rev-vdW-DF2 run on cyclododecasulfur (S), at 3 gigapascals finished: hole conductivity effective mass (directional harmonic mean) = 1.063 mₑ
PBEsol run on Li3SbS3 [R-3], -1% biaxial strain in the (0001) plane finished: hole conductivity effective mass (directional harmonic mean) = 0.964 mₑ, E(ε) − E(0) = 0.988 meV atom⁻¹, mean in-plane stress (negative in compression) = -0.701 GPa
optPBE-vdW run on Cd6BeSe7 [R3, rhombohedral] finished: hole conductivity effective mass (directional harmonic mean) = 0.194 mₑ
r2SCAN run on ZnCu2SiS2Se2 [P1, triclinic] finished: hole conductivity effective mass (directional harmonic mean) = 0.559 mₑ
PBEsol run on Hg3Sc2Sb4 [P-43m, cubic], +2.4% strain applied along the [110] axis (remark: doubtful: the gap is so narrow that the bands may be inverted) finished: hole conductivity effective mass (directional harmonic mean) = 0.108 mₑ
WC run on AuGaCl4 [I-4] finished: hole conductivity effective mass (directional harmonic mean) = 3.539 mₑ
r2SCAN+D3(BJ) run on C15H15N3O2 [P-1, triclinic], at 2 gigapascals finished: hole conductivity effective mass (directional harmonic mean) = 2.297 mₑ
LDA run on cubic PbCsBr3, -0.5% strain applied along the [110] axis finished: hole conductivity effective mass (directional harmonic mean) = 0.105 mₑ, E(ε) − E(0) = 0.046 meV atom⁻¹, longitudinal stress in uniaxial tension (+) or compression (−) = -0.063 GPa; vs experimental value: unstrained PbCsBr3 (Pnma): hole mass 0.26 m_e (angle-resolved photoelectron spectroscopy)
r2SCAN+D3(BJ) run on N3Br [Cmc21, orthorhombic], at 4 gigapascals finished: hole conductivity effective mass (directional harmonic mean) = 3.818 mₑ
HLE16 run on Ge3SiC4 [P-6m2, hexagonal] finished: hole conductivity effective mass (directional harmonic mean) = 0.947 mₑ
r2SCAN+rVV10 run on C2N2Te3 [Pnma, orthorhombic], at 2 gigapascals (remark: doubtful) finished: hole conductivity effective mass (directional harmonic mean) = 1.034 mₑ
PBEsol run on AlGaIn5N7 [R3m, rhombohedral], -1% strain applied along the [0001] axis (remark: doubtful) finished: hole conductivity effective mass (directional harmonic mean) = 0.658 mₑ
rev-vdW-DF2 run on C5N4 [R3c, rhombohedral] (remark: doubtful) finished: hole conductivity effective mass (directional harmonic mean) = 3.010 mₑ
TASK run on GaNaSTe [Ima2, orthorhombic], at 4.5 gigapascals finished: hole conductivity effective mass (directional harmonic mean) = 0.725 mₑ
WC run on SnBe3S3Se [Pmm2] (remark: doubtful: the gap is so narrow that the bands may be inverted) finished: hole conductivity effective mass (directional harmonic mean) = 0.431 mₑ
rVV10 run on C26H18N4Ni [Cmc21, orthorhombic], at 6 gigapascals (remark: doubtful: the cell isn't fully relaxed) finished: hole conductivity effective mass (directional harmonic mean) = 2.006 mₑ
r2SCAN+D3(BJ) run on BI3 [P63/m, hexagonal], at 6 gigapascals finished: hole conductivity effective mass (directional harmonic mean) = 0.582 mₑ
r2SCAN run on La3Au3AsP2H3 [R3] finished: hole conductivity effective mass (directional harmonic mean) = 0.250 mₑ, arithmetic mean of the Voigt and Reuss shear moduli = 47.96 GPa, Hill Young's modulus E_H = 121.6 GPa, second-order elastic constant C11 = 182.2 GPa, second-order elastic constant C12 = 65.75 GPa
r2SCAN run on AuNaO2 [Cmcm, orthorhombic], +2% strain applied along the [010] axis (remark: doubtful) finished: hole conductivity effective mass (directional harmonic mean) = 2.082 mₑ
PBEsol run on MgRbAs [P4/nmm, tetragonal], same cell size and shape as RbMgSb (remark: doubtful) finished: hole conductivity effective mass (directional harmonic mean) = 0.822 mₑ
HLE17 run on TlBiF6 [Fm-3m, cubic], -1.2% strain applied along the [001] axis (remark: doubtful) finished: hole conductivity effective mass (directional harmonic mean) = 0.889 mₑ
PBEsol run on MnCs3O4 [I-42m, tetragonal], same cell size and shape as Cs3ReO4 (remark: doubtful) finished: hole conductivity effective mass (directional harmonic mean) = 4.300 mₑ
MGGAC run on Ag2CdGeS2Se2 [Fmm2] (remark: doubtful) finished: hole conductivity effective mass (directional harmonic mean) = 0.878 mₑ
TASK run on C20H10N2 [P-1, triclinic], at 6 gigapascals finished: hole conductivity effective mass (directional harmonic mean) = 1.851 mₑ
N12 run on Cd3PbS3Se [R3m, rhombohedral] finished: hole conductivity effective mass (directional harmonic mean) = 0.427 mₑ
r2SCAN+rVV10 run on C8H8N2Se2 [C2/c, monoclinic], at 3 gigapascals (remark: doubtful) finished: hole conductivity effective mass (directional harmonic mean) = 2.094 mₑ
rVV10 run on C7Br5N [Pc, monoclinic] (remark: doubtful) finished: hole conductivity effective mass (directional harmonic mean) = 1.838 mₑ
r2SCAN+D3(BJ) run on Al2Ga6Se5S3 [P3m1, trigonal], under biaxial strain of -1.5% in the (0001) plane finished: hole conductivity effective mass (directional harmonic mean) = 0.614 mₑ, E(ε) − E(0) = 4.792 meV atom⁻¹, mean in-plane stress (negative in compression) = -2.139 GPa
r2SCAN+D3(BJ)-ATM run on C10H4Br4N2 [Cc, monoclinic] finished: hole conductivity effective mass (directional harmonic mean) = 5.902 mₑ
r2SCAN+SOC run on InB2N3 [P63/m, hexagonal] finished: hole conductivity effective mass (directional harmonic mean) = 1.662 mₑ
PBEsol run on Ti3Y4O12 [R-3, rhombohedral] finished: hole conductivity effective mass (directional harmonic mean) = 0.989 mₑ
vdW-DF2 run on InAl4P2Sb3 [Imm2, orthorhombic], +1.5% strain applied along the [001] axis (remark: doubtful: the gap is so narrow that the bands may be inverted) finished: hole conductivity effective mass (directional harmonic mean) = 0.107 mₑ